Computed values

Formula & Symmetry & System & Theory & Remark & Result & lab value \\
\hline
ordered Cd$_{0.5}$Mg$_{0.5}$ & P-6m2, hexagonal & - & r2SCAN & doubtful & mean Fermi velocity 11.36 10⁵ m/s & - \\
HgInGaTe4 & I-4 & - & PET-OMAD-S (machine-learned potential) & - & volume 33 Å³ per atom & - \\
Mg2HgSe2S & Cmc21 & - & optB88-vdW & - & hole mass (harmonic mean over directions) 0.439 m_e & - \\
ordered Sn$_{0.25}$Si$_{0.75}$ & Pmma, orthorhombic & using the GeSi$_{3}$ cell parameters & PBE & - & density of states within about 0.2 eV of the Fermi level 0.124 states/eV per atom & - \\
NiPtAl$_{6}$ & P-6m2, hexagonal & - & EAM (force field) & without LO-TO splitting & highest zone-center phonon frequency 260 cm⁻¹ & - \\
PdNi3Ge4 & P21/m & - & PBE & - & calculated band gap 0.0 eV & - \\
ScCu$_{2}$InO$_{4}$ & P-3m1, trigonal & - & PBEsol & - & volume 13 Å³ per atom & - \\
InGa$_{4}$P$_{3}$As$_{2}$ & R3m, rhombohedral & biaxially strained by +2% in the (10-10) plane, cell otherwise fixed & PBE & - & calculated band gap 0.6 eV & - \\
CuAu-type In$_{0.5}$Ga$_{0.5}$P & - & - & LDA (VWN) & - & calculated band gap 0.8 eV & In0.5Ga0.5P (alloy, F-43m): band gap 1.9 eV (298 K, direct, random alloy (disordered Ga/In)) \\
ordered Mg$_{0.5}$Zn$_{0.5}$O & R3m, rhombohedral & - & PBE & without LO-TO splitting & highest zone-center phonon frequency 528 cm⁻¹ & - \\
CsPbF$_{2}$I & Pmmm, orthorhombic & - & PBE & - & density 5.184 g/cm³; mean distance to the nearest neighbour 2.852 Å; lattice constant a 4.357 Å; lattice constant b 4.632 Å; lattice constant c 16.03 Å; mean distance from the F site to its 2 nearest neighbours 2.454 Å & - \\
Mg$_{2}$Cd$_{2}$Zn$_{3}$Te$_{7}$ & R3m, rhombohedral & - & LAK & - & calculated band gap 1.5 eV & - \\
C15 ZrFe$_{2}$ & Fd-3m, cubic & - & EAM (force field) & - & volume 14 Å³ per atom & volume 14.83 Å³/atom (diffraction) \\
Fe$_{2}$CoNi & Amm2, orthorhombic & - & PBE & - & density of states within about 0.4 eV of the Fermi level 0.984 states/eV per atom; spin polarisation near the Fermi level -54.09 %; largest spin moment on one atom 2.707 μB & - \\
Sc$_{2}$Se$_{3}$ & Pnma, orthorhombic & under biaxial strain of +2% in the (100) plane & PBE & - & calculated smallest direct gap 0.301 eV & unstrained Sc2Se3 (Fddd): band gap 2.13 eV \\
Ti$_{3}$PtPd$_{2}$Ge$_{3}$ & Amm2, orthorhombic & - & MACE-MPA-0 (machine-learned potential) & - & formation energy -0.7 eV per atom & - \\
chalcopyrite NaPN$_{2}$ & I-42d, tetragonal & biaxially strained by -2.4% in the (001) plane, cell otherwise fixed & PBE0@PBE & - & calculated smallest direct gap 7.166 eV & - \\
Na$_{3}$InF$_{6}$ & Fm-3m, cubic & at 20 GPa & LDA & - & lowest optical phonon at the zone centre (negative if imaginary) -222.5 cm⁻¹ & - \\
Li$_{2}$TaNbO$_{6}$ & R3, rhombohedral & - & revPBE & doubtful & mean electron effective mass 1.25 electron masses & - \\
Cu$_{3}$PBi & Pmm2, orthorhombic & - & PBE+D3(BJ) & - & formation energy 0.2 eV per atom & - \\
ScSb3Se3Te3 & Cm & at 1 GPa & PBE & - & calculated smallest direct gap 0.747 eV & - \\
KLuS$_{2}$ & R-3m, rhombohedral & - & PBEsol & - & lowest optical phonon at the zone centre (negative if imaginary) 102.2 cm⁻¹ & - \\
LiAgSn & P6$_{3}$/mmc, hexagonal & - & PBE & - & formation energy -0.2 eV per atom & - \\
MgYAuPb & F-43m, cubic & under biaxial strain of +2% in the (001) plane & MS2 & - & mean in-plane stress, positive in tension 1.698 GPa & - \\